How well do first-principles methods describe BaEr2CoO5 (Immm)?

Volume
- calculated, DFT-PBEsol: 13.06 Å³/atom
- calculated, rigid-ion Morse (force field): 13.78 Å³/atom
- calculated, r2SCAN+U: 13.5 Å³/atom
- calculated, PET-OMat-S (machine-learned potential): 13.83 Å³/atom
- calculated, DFT-PBE: 13.58 Å³/atom
- lab: 13.67 Å³/atom (diffraction)